First-principles data

When ordered Ba₀.₂Sr₀.₈ in R3̄m, no. 166 is calculated with DFT (PBEsol), the DOS within ~0.4 eV of EF is 1.422 states/eV per atom.
When Ti₃CN₂ in P2₁/m, no. 11 is calculated with rev-vdW-DF2, the DOS within ~0.4 eV of EF is 0.341 states/eV per atom.
When the neutral point defect Oᵢ in ZrHf₅N₆ in P2/m, no. 10 (24-atom cell) is calculated with r2SCAN+rVV10, the DOS within ~0.4 eV of EF is 0.250 states/eV per atom.
We ran PBEsol+D3(BJ) on Ga₂In₂PSb₃ in Pmm2, no. 25 and found that its DOS within ~0.4 eV of EF is 0.072 states/eV per atom.
We ran rev-vdW-DF2 on the point defect Pb_Al (site 2 of 2) in ordered Al₀.₇₅In₀.₂₅ in I4/mmm, no. 139 (1 in 24) and found that its DOS within ~0.4 eV of EF is 0.464 states/eV per atom.
When Al₃Rh₂Ir in C2/m, no. 12 is calculated with DFT (PBEsol) (remark: doubtful), the DOS within ~0.4 eV of EF is 0.283 states/eV per atom.
We ran DFT (PBE) on the neutral point defect v_V in 211 MAX phase AlV₂C (32-atom cell) and found that its DOS within ~0.4 eV of EF is 0.562 states/eV per atom.
We ran r2SCAN meta-GGA on Ta₂NbTi₂C₅ in R3m, no. 160 and found that its DOS within ~0.4 eV of EF is 0.279 states/eV per atom.
When SrAg2Au3 in Cmmm is calculated with revPBE, the DOS within ~0.4 eV of EF is 0.359 states/eV per atom.
We ran DFT (PBEsol) on Ni₃PtGe₂Si₂ in Pm, no. 6 and found that its DOS within ~0.4 eV of EF is 0.302 states/eV per atom.
We ran optB88-vdW on a neutral Sb-on-Au antisite (next to 5 In and 3 Sb) in Au2In3Sb in R3m (under +2% of biaxial strain in the (0001) plane (on the ordered crystal's own axes), 24-atom cell) (remark: doubtful) and found that its DOS within ~0.4 eV of EF is 0.404 states/eV per atom.
When the point defect Te_Br in a sheet of TiBr₃ (4.17% Te) is calculated with DFT (PBE) (remark: doubtful), the DOS within ~0.4 eV of EF is 0.610 states/eV per atom and the spin polarization near the Fermi level is 93.37 %.
We ran DFT (PBEsol) on rock-salt ScC in Fm-3m and found that its DOS within ~0.4 eV of EF is 0.699 states/eV per atom and its largest normal-mode wavenumber at the simulation cell's Brillouin-zone center is 477.2 cm-1.
We ran DFT (PBEsol) on the neutral point defect V_Ir in IrTiSi₂ in Pmc2₁, no. 26 (32-atom cell) and found that its DOS within ~0.4 eV of EF is 0.560 states/eV per atom.
When Ti₃C₂F in P4̄m2, no. 115 is calculated with r2SCAN meta-GGA, the DOS within ~0.4 eV of EF is 0.656 states/eV per atom.
When Ge3C in P-4m2 is calculated with DFT (PBE), the DOS within ~0.4 eV of EF is 0.127 states/eV per atom and the ΔE_mix vs. Fd3̄m C and Fd3̄m Ge is 550.1 meV per atom.
When a neutral Ca-on-Sr antisite in SrCaCu2O4 in P4/mmm (32-atom cell) is calculated with DFT (PBE), the DOS within ~0.4 eV of EF is 0.192 states/eV per atom.
We ran DFT (PBEsol) on the neutral point defect V_N in Ga₂NAs in P3m1, no. 156 (36-atom cell) (remark: doubtful: a label or description may not fit the structure that was computed) and found that its DOS within ~0.4 eV of EF is 0.163 states/eV per atom.
When Ni₃Hf in R3̄m, no. 166 is calculated with r2SCAN meta-GGA, the DOS within ~0.4 eV of EF is 0.256 states/eV per atom.
As measured, Fe3O4 (Fd-3m) has an ordered moment of 3.7 μB (powder, for Fe, 298 K, B (octahedral) site, room temperature uncertain). When Fe₃O₄ in Fd3̄m, no. 227 is calculated with r2SCAN meta-GGA (remark: not the ground state), the DOS within ~0.4 eV of EF is 1.088 states/eV per atom, the spin polarization near the Fermi level is 2.45 % and the maximum spin magnetic moment on a single atom is 3.747 Bohr magnetons.
We ran DFT (PBE) on the hcp Zr(101̄0) surface (13.8 Å film) and found that its DOS within ~0.4 eV of EF is 1.310 states/eV per atom.
We ran r2SCAN+D3(BJ) on a neutral S vacancy (next to 3 In) in In2GaS4 in P3m1 (28-atom cell) and found that its DOS within ~0.4 eV of EF is 0.258 states/eV per atom.
We ran r2SCAN meta-GGA on HfNb5N6 in P-6m2 and found that its DOS within ~0.4 eV of EF is 0.220 states/eV per atom.
We ran PBE+D3(BJ) on TiMoS3Te in P3m1 and found that its DOS within ~0.4 eV of EF is 0.405 states/eV per atom and its maximum spin magnetic moment on a single atom is 0.034 Bohr magnetons.
When the point defect Ta_Nb in VNbN₂ in P6̄m2, no. 187 (25% Ta) is calculated with r2SCAN meta-GGA, the DOS within ~0.4 eV of EF is 0.168 states/eV per atom.
When BiMgLi₂ in P4/mmm, no. 123 is calculated with DFT (PBE), the DOS within ~0.4 eV of EF is 0.250 states/eV per atom, the arithmetic mean of the Voigt and Reuss shear moduli is 25.26 GPa, the Young's modulus (Voigt–Reuss–Hill average) is 59.63 GPa, the c11 is 76.12 GPa, the c12 is 16.72 GPa and the c13 is 10.74 GPa.
We ran r2SCAN meta-GGA on face-centered cubic Ag and found that its DOS within ~0.4 eV of EF is 0.273 states/eV per atom.
In the lab, MnGa4 (Im-3m) shows an ordered moment of 0.8 μB (for Mn, at 1.5 K, by neutron powder diffraction, on a polycrystal). We ran DFT (PBEsol) on MnGa4 in R-3m and found that its DOS within ~0.4 eV of EF is 0.369 states/eV per atom and its maximum spin magnetic moment on a single atom is 1.039 Bohr magnetons.
When the point defect Zn_Ni in fcc Ni (12.5% Zn) is calculated with DFT (PBE), the DOS within ~0.4 eV of EF is 1.221 states/eV per atom, the spin polarization near the Fermi level is -43.70 %, the total spin magnetic moment of the cell is 3.09 Bohr magnetons and the maximum spin magnetic moment on a single atom is 0.497 Bohr magnetons.
When ordered In₀.₅Ga₀.₅Te in Pm, no. 6 is calculated with r2SCAN meta-GGA (remark: doubtful), the DOS within ~0.4 eV of EF is 0.414 states/eV per atom.
We ran r2SCAN meta-GGA on the point defect N_O (site 3 of 4) in Cu₂ZnCa₃O₆ in P2/m, no. 10 (16.7% N) and found that its DOS within ~0.4 eV of EF is 0.217 states/eV per atom.
We ran r2SCAN meta-GGA on the point defect Sc_Ti in rock-salt TiC (1 in 16) and found that its DOS within ~0.4 eV of EF is 0.146 states/eV per atom.